DFT results

| Compound | Symmetry | Case | Method | Remark | Result | measured |
|---|---|---|---|---|---|---|
| V<sub>3</sub>P<sub>2</sub>Se<sub>3</sub> | P-62m | - | DFT-PBEsol | - | calculated density 5.969 g/cc; mean nearest-neighbour distance 2.425 Å; a-axis lattice constant 6.926 Å; unit-cell parameter c 3.024 Å; avg. NN distance at the P site (6 neighbors) 2.596 Å | - |
| MgCd2ZnS4 | P3m1 | +1.6% uniaxial strain along [11-20] | HSE06@PBE | - | theoretical minimum direct band gap 2.377 eV | - |
| ordered Mg<sub>0.5</sub>Zn<sub>0.5</sub>O | Pmmn | - | r2SCAN+rVV10 | - | theoretical minimum direct band gap 2.905 eV | Mg0.5Zn0.5O (alloy, P63mc): band gap = 4.5 eV (film) |
| ordered Ba<sub>0.5</sub>Sr<sub>0.5</sub>HfO<sub>3</sub> | P4/mmm | ordered, space group P4/mmm, 67% unlike pairs | MACE-MPA-0 (machine-learned potential) | - | atomic volume 15 Å³ per atom | - |
| GaIn<sub>2</sub>Cu<sub>3</sub>Se<sub>6</sub> | P-4m2 | -0.5% (001) biaxial strain | DFT-PBEsol | - | atomic volume 23 Å³ per atom | - |
| rock-salt baria | - | - | DFT-PBEsol | without LO-TO splitting | highest phonon wavenumber at q = 0 (without LO–TO splitting) 96 cm-1 | highest zone-centre phonon = 146 cm⁻¹ (infrared TO mode) |
| Al<sub>2</sub>O<sub>3</sub> (aluminum(III) oxide) | Pbcn | - | HSE06@PBE | - | theoretical minimum direct band gap 7.432 eV | Al2O3 (hR10, R-3c): band gap = 8.7 eV (ceramic, >99% purity) |
| InF<sub>3</sub> (indium trifluoride) | Pm-3m | constrained to the ScF<sub>3</sub> lattice | DFT-PBEsol | - | incompressibility 139 GPa | - |
| Ag3Ni3Sn2 | P-4m2 | - | MACE-MPA-0 (machine-learned potential) | - | lowest ω<sub>opt</sub>(Γ) (< 0 if imaginary) 26.42 cm-1 | - |
| As<sub>2</sub>Se<sub>3</sub> (diarsenic triselenide) | - | atomically thin sheet | DFT-PBE | - | enthalpy of formation -0.1 eV atom⁻¹ | - |
| Ni4GeSi | P-6m2 | at 7.5 GPa | DFT-PBEsol | - | average DOS within approximately ±0.2 eV of the Fermi level 0.555 states/eV per atom | - |
| Co3NiFe4 | Im-3m | -4.5% uniaxial strain along [001], other dimensions held | EAM (force field) | - | elastic strain energy 14.91 meV atom⁻¹; uniaxial stress (tension positive) -9.552 GPa | - |
| K2Ca2AsP | P4mm | - | DFT-PBE | - | lowest ω<sub>opt</sub>(Γ) (< 0 if imaginary) 47.75 cm-1; average high-frequency dielectric constant 5.715; orientationally averaged refractive index in the long-wavelength limit 2.391 | - |
| GeSe | - | sheet | DFT-r2SCAN | doubtful: it relaxed to a cell whose proportions differ from the given one's by over 8% | ionization potential (IP) 5.1 eV | - |
| TaTiS2Se2 | P3m1 | - | PBE+D3(BJ) | - | average DOS within approximately ±0.2 eV of the Fermi level 0.518 states/eV per atom | - |
| OsK<sub>2</sub>Cl<sub>5</sub>Br | I4mm | - | DFT-r2SCAN | - | theoretical band gap 0.0 eV | - |